Computed values

Calculations on a random solid solution of CrNbB3 [#63] with r²SCAN yield a formation energy of -0.53 eV/atom.

Calculations on Ga3 O14 Sb1 Si2 Sr3 [#150] with r²SCAN yield a formation energy of -2.71 eV/atom.

Calculations on a random alloy of MgSe0.756S0.244 [F-43m] with r2SCAN+rVV10 yield a formation energy of -1.49 eV/atom.

Calculations on a random solid solution of Hf1.25Sc3.75Ge4 [#62] with r²SCAN yield a formation energy of -0.87 eV/atom.

Calculations on Ag1 Bi1 Zn1 [#12] with r2SCAN+rVV10 yield a formation energy of 0.08 eV/atom.

With r2SCAN+rVV10, we obtain for a random alloy of ZnTe0.489S0.511 [F-43m] a formation energy of -0.71 eV/atom.

With r2SCAN+rVV10, we obtain for PNF2 [Cmc21] a formation energy of -1.96 eV/atom.

Calculations on I1 S1 Sr1 [#12] with r2SCAN+rVV10 yield a formation energy of -1.77 eV/atom.

With r²SCAN, we obtain for a random solid solution of PdxRh1−xTe (x = 0.5) [#194] a formation energy of -0.35 eV/atom.

Calculations on a random solid solution of HfxMn1−xB2 (x = 0.25) [#191] with r²SCAN yield a formation energy of -0.44 eV/atom.

Calculations on CuMn(PO4)2 [P21/m] with r²SCAN yield a formation energy of -1.96 eV/atom.

Calculations on fluorite CaF2 with r²SCAN yield a formation energy of -4.25 eV/atom. Experimentally, it has a formation enthalpy of -4.2134 eV/atom.

Calculations on C4H5CdN3O6 [#14] with r2SCAN+rVV10 yield a formation energy of -0.79 eV/atom.

Calculations on La4 O22 Si4 Ti5 [#12] with r2SCAN+U yield a formation energy of -3.46 eV/atom.

Calculations on NpMn2Si2 [I4/mmm] with r²SCAN yield a formation energy of -0.57 eV/atom.

With r²SCAN, we obtain for a random solid solution of CrxZn1−xPt3 (x = 0.5) [#221] a formation energy of -0.36 eV/atom.

Calculations on a random solid solution of Bi4Sb4Te9 [#166] with r2SCAN+rVV10 yield a formation energy of -0.18 eV/atom.

With r²SCAN, we obtain for SrTiVO5 [C2/c] a formation energy of -3.11 eV/atom.

Calculations on Pd1 Sr3 [#63] with r2SCAN+rVV10 yield a formation energy of -0.33 eV/atom.

Calculations on a random solid solution of W(Te1−xSex)2 (x = 0.75) [#194] with r2SCAN+rVV10 yield a formation energy of -0.47 eV/atom.

With r²SCAN, we obtain for rock-salt MnSe a formation energy of -0.90 eV/atom. When it is measured, the formation enthalpy is -37 kcal/mol (298 K).

With r²SCAN, we obtain for a random solid solution of Zr1−xHfx (x = 0.5) [#194] a formation energy of 0.01 eV/atom.

Calculations on a random solid solution of ScxY1−xAl3 (x = 0.75) [#221] with r²SCAN yield a formation energy of -0.46 eV/atom.

Calculations on a random solid solution of ZnTe1−xSex (x = 0.622) [#216] with r2SCAN+rVV10 yield a formation energy of -0.70 eV/atom.

Calculations on Ir1 O4 Sr1 [#15] with r²SCAN yield a formation energy of -1.61 eV/atom.

With r²SCAN, we obtain for rock-salt ScAs [Fm-3m] a formation energy of -1.59 eV/atom. When it is measured, the formation enthalpy is -268 kJ/mol (298 K, thermochemical tables).

Calculations on F4 O2 Re1 Tl1 [#113] with r2SCAN+rVV10 yield a formation energy of -2.12 eV/atom.

Calculations on In1 S1 [#58] with r²SCAN yield a formation energy of -0.70 eV/atom. In the lab, it shows a formation enthalpy of -32 kcal/mol, or -0.694 eV/atom (298 K).

Calculations on a random solid solution of MnxRh1−xSn2 (x = 0.75) [#140] with r²SCAN yield a formation energy of -0.07 eV/atom.

With r2SCAN+rVV10, we obtain for orthorhombic SiSe2 [#72] a formation energy of -0.49 eV/atom. Experiment gives it a formation enthalpy of -180 kJ/mol, or -0.61 eV/atom (298 K, thermochemical tables).

Calculations on Ag6BiF12 [P-1] with r²SCAN yield a formation energy of -1.52 eV/atom.

Calculations on a random solid solution of HgSe1−xTex (x = 0.881) [#154] with r2SCAN+rVV10 yield a formation energy of -0.16 eV/atom.